Simulation summary

PET-OMat-S (machine-learned potential) gives Hf5CP3N (Cm) a ΔH_f of -1.17 eV/atom. HSE06@PBE predicts that monoclinic AlGaSe₃ (Cm) has a computed energy band gap of 1.37 eV. LDA gives the Hf(Nb) defect in rhombohedral Nb₂Ta₃C₅ (R3̄m) (16.7% Hf substitution) a near-Fermi-level density of states (DOS, window half-width ≈ 0.4 eV) of 0.329 states/eV per atom. rev-vdW-DF2 predicts that a 2D sheet of rhombohedral WSTe (R3m) (3 ML) has a computed energy band gap of 0.00 eV. vdW-DF-C09 gives tetragonal AlHf₅N₈ (I4̄m2) (long dopant–dopant distance) (remark: doubtful: it includes the strain energy of another functional's geometry) a pair association energy (negative favors association) of -0.027 eV. PBE+D3(BJ) gives the V(Al)[0] defect (4-fold site) in tetragonal Al₄Ba (I4/mmm) (45-atom cell, Al-rich growth conditions) (remark: doubtful: it includes the strain energy of another functional's geometry) an E_f of 1.40 eV. HSE06 predicts that wurtzite cadmium selenide has a computed energy band gap of 1.64 eV. Measurements on it find a band gap of 1.7 eV (300 K). RPBE gives a 2D sheet of BC₈ (dopants on nearby sites) (remark: doubtful) an electron work function of 4.95 eV. rev-vdW-DF2 gives the V(B)[0] defect (site 2 of 2) in hexagonal boron nitride (P6̄m2) (36-atom cell, N-rich growth conditions) an E_f of 7.26 eV. PBE+D3(BJ) predicts that a 2D sheet of rhombohedral BiYTe₃ (R3m) (thickness 1 layer) has a nearest-neighbor distance averaged over all atoms of 3.042 Å, a height difference Δz between the highest and lowest atoms of 7.376 Å and a lattice constant a of 4.343 Å. BLYP predicts that the (100) facet of monoclinic ScInO₃ (C2/m) (11.5 Å slab) has an ionization potential of 5.98 eV. MACE-MPA-0 (machine-learned potential) predicts that a 2D sheet of NbCrSe₂S₂ (remark: doubtful: the cell and its end members may not have kept one structure) has an E_mix (reference: CrNbSe₄ and CrNbS₄ sheets of the same type) of 8.032 meV atom⁻¹. PBEsol predicts that the (010) facet of orthorhombic tantalum pentoxide (Cmmm) (13.0 Å slab) has an electron affinity χ of 4.72 eV. In the lab, Ta2O5 (phase not stated) shows an electron affinity of 3.3 eV. HSE06 predicts that monoclinic AlGaAsSb (Cm) has a computed energy band gap of 1.06 eV. revPBE predicts that HfSn3Se2S6 (C2/m) has a CBM effective mass of 0.50 m₀. LDA predicts that a 2D sheet of rhombohedral Bi₂SeTe₂ (R3m) (3 ML) (remark: doubtful) has an ionization potential of 5.91 eV. LDA predicts that the (10-10) surface of TiMoN2 (P-3m1) (4.9 Å film) has a near-Fermi-level density of states (DOS, window half-width ≈ 0.2 eV) of 0.515 states/eV per atom. PBE gives the P(Si) defect (site 4 of 9) in trigonal Ge₇Si₉ (P3m1) (substituted fraction x = 1/27) a lattice constant a of 3.944 Å, a lattice parameter c of 25.92 Å, a ⟨d⟩ from the doped site to its 4 NNs of 2.399 Å and a per-atom volume change ΔV/V_0 of -0.205 %. PBE predicts that the (001) surface of PtSn4 (Ccce) (9.6 Å film) has an electron work function of 4.16 eV. Measurements on PtSn4 (orthorhombic PtSn4, Ccce) find a work function of 4.7 eV (film, (010) face, photoemission secondary electron cut-off). PBE predicts that the (111) facet of cubic yttrium hexaboride (Pm3̄m) (7.1 Å slab) (remark: doubtful) has a near-Fermi-level density of states (DOS, window half-width ≈ 0.2 eV) of 0.098 states/eV per atom. PBE0@PBE gives orthorhombic In₆P₅As (C222) a computed widest DOS gap near the Fermi level E_F of 1.687 eV and a computed E_gap (HOMO-LUMO) of 1.687 eV. r2SCAN gives the B(C) defect (site 2 of 3) in rhombohedral W₂Zr₂C₃ (R3m) (substituted fraction x = 1/12) a near-Fermi-level density of states (DOS, window half-width ≈ 0.4 eV) of 0.350 states/eV per atom. PBEsol gives the Na(Eu) defect in cubic europium hexaboride (Pm3̄m) (substituted fraction x = 1/4) a near-Fermi-level density of states (DOS, window half-width ≈ 0.4 eV) of 0.783 states/eV per atom, a spin polarization ratio near the Fermi energy of 94.03 %, a total spin magnetic moment of the cell of 19.89 μ_B and a maximum local spin moment of 6.428 μ_B. PBEsol gives Sn substituting for Ga in GaAl (R-3m) (1 in 16) (remark: doubtful) a near-Fermi-level density of states (DOS, window half-width ≈ 0.4 eV) of 0.391 states/eV per atom.